First-principles data

Compound & Space group & Case & Functional & Result & experiment \\
\hline
β-Si3N4 & - & - & HSE & computed energy gap 5.79 eV & Si3N4 (amorphous): band gap = 5.0 eV (stoichiometric) \\
fluorite-type RaF2 & - & - & r2SCAN+rVV10 & rigidity modulus 22 GPa; modulus of elasticity in tension 59 GPa & - \\
triclinic Mn7(HPO4)4(PO4)2 & P-1 & - & r2SCAN+U & volume 11.1 A^3/atom & volume = 11.02 Å³/atom (298 K, diffraction) \\
monoclinic Sr2P2S6 & P2_1/c & - & HSE & computed smallest direct gap 4.26 eV & - \\
KLiBeH4 & P63 & - & r²SCAN & weight fraction released as H2 in the first step 1.71 % & - \\
monoclinic Ni3Sb2Te2 & Cm & - & GGA-PBEsol & volume 19.2 A^3/atom & - \\
orthorhombic CoPt3O6 & Cmmm & - & r2SCAN+U & crystal density 10.99 g/cm³ & - \\
tetragonal Fe2MnAl & I4/mmm & (112) facet & r²SCAN & work function 4.65 eV & - \\
V5Te4 & C2/m & (40-1) surface & r²SCAN & work function 4.06 eV & - \\
tetragonal ordered InSb0.5P0.5 & I-42d & (110) facet & r2SCAN+rVV10 & surface energy per unit area 0.66 J m-2 & - \\
AgCdGaTe3 & Cm & (010) surface & r2SCAN+rVV10 & valence band maximum below the vacuum level 5.33 eV & - \\
tetragonal CaFeB & P4/nmm & (001) facet & r2SCAN+rVV10 & work function 3.42 eV & - \\